With r2SCAN meta-GGA, we obtain for Li$_{i}$ diffusion in tetragonal SrTiO$_{3}$ (1+ charge state) (remark: this method missed its lab check) a migration energy E$_{m}$ for 3D transport of 0.72 eV.
With r2SCAN meta-GGA, we obtain for a disordered solid solution of Nb$_{3}$Se$_{3}$S [P6$_{3}$/m] a volume per atom of 21.4 A^3/atom.
Calculations on LaFeB [P4/nmm] with r2SCAN+rVV10 yield an exfoliation energy of 73.3 meV/Å^2, an exfoliation energy per atom of 145 meV per atom, a density of states D(E$_{F}$) of the free-standing layer of 0.32 per eV per atom, a monolayer work function of 3.33 eV and a net magnetic moment of the monolayer of 1.99 μB per formula unit.
Calculations on antisite Ge on the Si sublattice (Ge$_{Si}$) in GeSiS$_{3}$ [P2$_{1}$/c] with HSE06 hybrid DFT yield a (0/2-) level relative to the valence band maximum of 2.15 eV and a (0/2-) level's depth below the conduction band minimum of 0.75 eV.
With r2SCAN with HSE06 band edges, we obtain for F on the O site (F$_{O}$) in Mg$_{2}$OSe [Pmmn] a (+/0) level relative to the valence band maximum of 3.55 eV and a donor ionization energy (+/0) of 0.02 eV.
With HSE06 hybrid DFT, we obtain for B on Be's site next to a vacancy of Be in wurtzite BeO [P63mc] (remark: some electrons of B_Be–v_Be(-5) may be the host's own; B_Be–v_Be(-5) may not be converged) a metastable (4-/5-) level relative to the valence band maximum of 9.08 eV and a metastable (4-/5-) level's depth below the conduction band minimum of 0.49 eV.
Calculations on the Y$_{6}$MoO$_{12}$(11-20) surface [R-3] (Y-terminated, with O beneath, from the bulk band edges) with HSE06 hybrid DFT yield a conduction band minimum below the vacuum level of 1.27 eV.
With HSE06 hybrid DFT, we obtain for Hf vacancy in monoclinic HfO2 [P21/c] a metastable (2-/3-) level relative to the valence band maximum of 2.25 eV and a metastable (2-/3-) level's depth below the conduction band minimum of 3.44 eV.
Calculations on antisite Zn on the Hg sublattice (Zn$_{Hg}$) in Hg$_{2}$ZnS$_{3}$ [Cmc2$_{1}$] (in the growth that favours it most) with r2SCAN with HSE06 band edges yield a formation energy ΔE$_{f}$ with the Fermi level at the center of the bandgap of 0.04 eV.
With HSE06 hybrid DFT, we obtain for the (110) surface of LiInW2O8 [C2/c] (ending in O over O, from the bulk band edges) a conduction band minimum below the vacuum level of 5.09 eV.
Calculations on F on the Se site (F$_{Se}$) in Cu$_{2}$HgSiSe$_{4}$ [Pmn2$_{1}$] (site 4b at 0.23 0.16 0.36, in the growth that favours it most) with r2SCAN with HSE06 band edges yield a formation energy ΔE$_{f}$ with the Fermi level at the center of the bandgap of 1.08 eV.
With r2SCAN with HSE06 band edges, we obtain for Br on the Te site (Br$_{Te}$) in marcasite-type RuTe$_{2}$ [Pnnm] (in the growth that favours it most) a defect formation energy at the valence band maximum (q = +1) of 1.11 eV, a defect formation energy at the valence band maximum (q = 0) of 1.57 eV and a defect formation energy at the valence band maximum (q = -1) of 2.37 eV.
Calculations on the SrPdSi$_{3}$(100) surface [I4mm] (SrPdSi$_{3}$-terminated, with SrPdSi$_{3}$ beneath) with r2SCAN meta-GGA yield an E$_{vac}$ − E$_{F}$ of 3.73 eV.
With r2SCAN with HSE06 band edges, we obtain for a H interstitial defect (H$_{i}$) in KIO$_{4}$ [I4$_{1}$/a] a full width at half maximum of the emission band at 300 K for hole capture at charge 0 of 0.74 eV.
With r2SCAN+rVV10, we obtain for the NiTeF$_{2}$(30-1) surface [P2/c] (F-terminated, with NiTe beneath) an E$_{vac}$ − E$_{F}$ of 4.77 eV.
Calculations on the Sr$_{3}$OsO$_{6}$(100) surface [P-1] (O-terminated, with 2 Sr beneath and, on the other side, O-terminated, with O and SrOs beneath) with r2SCAN meta-GGA yield a mean surface energy γ of 0.93 J m-2 and a mean tensile surface stress τ (in-plane average) of 0.1 N/m.
Calculations on the (001) surface of CaSb2F8 [C2/m] (ending in Sb over F, from the bulk band edges) with r2SCAN+rVV10 yield a VBM depth below vacuum of 6.98 eV.
With r2SCAN+rVV10, we obtain for the Mo$_{3}$Te$_{2}$Se$_{2}$S$_{2}$(0001) surface [P3m1] (S-terminated, with Mo, S and Te beneath) an E$_{vac}$ − E$_{F}$ of 5.16 eV.
With PBE0, we obtain for the Be–Hf complex (Be$_{Ga}$–Hf$_{Ga}$) in β-Ga$_{2}$O$_{3}$ [C2/m] a pairing energy ((Be$_{Ga}$-Hf$_{Ga}$)$^{+}$ formed from Be$_{Ga}^{0}$ + Hf$_{Ga}^{+}$, > 0 is attractive) of 0.11 eV and a pairing energy ((Be$_{Ga}$-Hf$_{Ga}$)$^{0}$ formed from Be$_{Ga}^{-}$ + Hf$_{Ga}^{+}$, > 0 is attractive) of 0.58 eV.
Calculations on zircon-type CaCrO$_{4}$ with r2SCAN with HSE06 band edges (remark: only lower bounds) yield a p-type Fermi-level pinning energy relative to the valence band maximum of 1.16 eV and an n-type doping limit below the CBM of -1.19 eV.
With r2SCAN+U, we obtain for rhodonite (MnSiO$_{3}$) [P-1] a volume per atom of 11.7 A^3/atom. Experiment gives it a volume of 11.60 Å³/atom (diffraction).
With r2SCAN meta-GGA, we obtain for a neutral N vacancy in Al7BN8 [Cm] (site 4b at 0.07 0.27 0.52, N-rich) a formation energy without structural relaxation of 5.89 eV and a ΔM$_{net}$ of 1 μ_B.
Calculations on C on O's site in rutile SnO2 [P42/mnm] with PBE0 (remark: C_O(+4) may not be converged; the host may rearrange around C_O(+4)) yield a (4+/2+) level relative to the valence band maximum of 1.85 eV.
With r2SCAN+rVV10 with HSE06 band edges, we obtain for N on the Se site (N$_{Se}$) in CsTmZnSe$_{3}$ [Cmcm] (site 4c at 0 0.95 0.25, in the growth that favours it most) (remark: further charges may be stable) a formation energy ΔE$_{f}$ with the Fermi level at the center of the bandgap of 1.20 eV.
Calculations on the (01-18) surface of Hf4C3N [R-3m] (ending in Hf4C3N over Hf4C3N) with r2SCAN meta-GGA yield a tensile surface stress τ averaged over in-plane directions of 3.0 N/m.
With HSE06 hybrid DFT, we obtain for the (100) surface of Sr6HfO8 [Fm-3m] (ending in Sr2HfO4 over O, from the bulk band edges) a conduction band minimum below the vacuum level of 0.12 eV.
With HSE06 hybrid DFT, we obtain for the Hf–vacancy complex (Hf$_{Si}$–V$_{O}$) in α-quartz SiO$_{2}$ [P3$_{2}$21] (remark: Hf_Si–v_O(+2) may not be converged; shallow levels aren't counted) a highest thermodynamically stable charge state of 2 e.
With r2SCAN+rVV10, we obtain for the (01-120) surface of ZnIn4P4S [R3m] (ending in ZnIn4P4S over ZnIn4P4S, from the bulk band edges) a VBM depth below vacuum of 5.18 eV.
With HSE06 hybrid DFT, we obtain for Mn on the Sb site (Mn$_{Sb}$) in Sb$_{2}$S$_{3}$ [C2/m] (site 4i at 0.25 0 0.68) an acceptor ionization energy (0/-) of 0.17 eV, a (0/-) level's depth below the conduction band minimum of 1.59 eV, a (-/3-) level relative to the valence band maximum of 1.64 eV and a (-/3-) level's depth below the conduction band minimum of 0.12 eV.
With r2SCAN with HSE06 band edges, we obtain for an O interstitial (O$_{i}$) in Rh$_{2}$O$_{3}$(II) a ZPL of the conduction-band-to-defect transition (initial charge state +2) of 1.61 eV, a lattice reorganization energy λ (e⁻ capture, initial q = +2) of 0.11 eV, a mean phonon energy E$_{ph}$ for capture of an electron by the +2 charge state of 48 meV, a Huang–Rhys factor (lower bound) for electron capture in the +2 charge state of 2.2, a classical CC-diagram barrier to nonradiative electron trapping by a defect of charge +2 of 5.15 eV and a PL peak position for radiative electron capture by the +2 charge state of 1.50 eV.
Calculations on the F–vacancy complex (F$_{O}$–V$_{Ge}$) in rutile GeO$_{2}$ [P4$_{2}$/mnm] with r2SCAN meta-GGA (remark: F_O–v_Ge can rearrange into a lower defect) yield a metastable (-/2-) level relative to the valence band maximum of 0.58 eV.
With HSE06 hybrid DFT, we obtain for the (100) surface of half-Heusler ScPtSb [F-43m] (ending in ScSb over Pt, from the bulk band edges) a VBM depth below vacuum of 3.77 eV.